Simulation summary

PBE+D3(BJ) run on orthorhombic ordered Hf0.5Zr0.5SiO4 [Amm2], at 1.5 GPa finished: lattice constant a = 3.614 Å, lattice constant b = 6.035 Å, lattice constant c = 11.85 Å, density = 5.834 g/cm³, mean distance to the nearest neighbour = 1.863 Å, shortest distance from O to its first shell of neighbours = 1.719 Å
PBEsol run on B2 MgRh finished: lattice constant a = 3.084 Å, density = 7.201 g/cm³, mean distance to the nearest neighbour = 2.671 Å; vs experiment: a = 3.099 Å (diffraction)
PBE run on tetragonal RhNiAl2 [P4/mmm], at 6 GPa finished: lattice constant a = 2.930 Å, lattice constant c = 5.802 Å, density = 7.186 g/cm³, mean distance to the nearest neighbour = 2.511 Å, shortest distance from Ni to its first shell of neighbours = 2.493 Å, longest distance from Ni to its first shell of neighbours = 2.493 Å
PBE run on monoclinic ordered Co2Hf0.5Zr0.5Si2 [C2/m], -0.75% equibiaxial strain in (100) finished: lattice constant a = 10.37 Å, lattice constant b = 3.708 Å, lattice constant c = 7.413 Å, density = 7.705 g/cm³, mean distance to the nearest neighbour = 2.359 Å, shortest distance from Zr to its first shell of neighbours = 2.871 Å
PBEsol run on In4Ga2PAs5 [C2], +0.75% biaxial strain in the (001) plane finished: lattice constant a = 5.942 Å, lattice constant b = 17.95 Å, lattice constant c = 5.851 Å, density = 5.344 g/cm³, mean distance to the nearest neighbour = 2.527 Å, shortest distance from As to its first shell of neighbours = 2.489 Å
r²SCAN run on tetragonal Rb3NbO8 [I-42m] finished: lattice constant a = 7.099 Å, lattice constant c = 7.966 Å, density = 3.949 g/cm³, mean distance to the nearest neighbour = 1.862 Å; vs experiment: a = 7.061, c = 8.063 Å (single crystal, single-crystal X-ray diffraction)
PBE+U run on rhombohedral Sr6FeNi3O12 [R32] finished: lattice constant a = 9.646 Å, lattice constant c = 10.86 Å
PBE run on MgCd2ZnSe4 [Pm] finished: lattice constant a = 6.980 Å, lattice constant b = 4.260 Å, lattice constant c = 7.398 Å, density = 4.758 g/cm³, mean distance to the nearest neighbour = 2.567 Å, β of the conventional cell = 90.03 °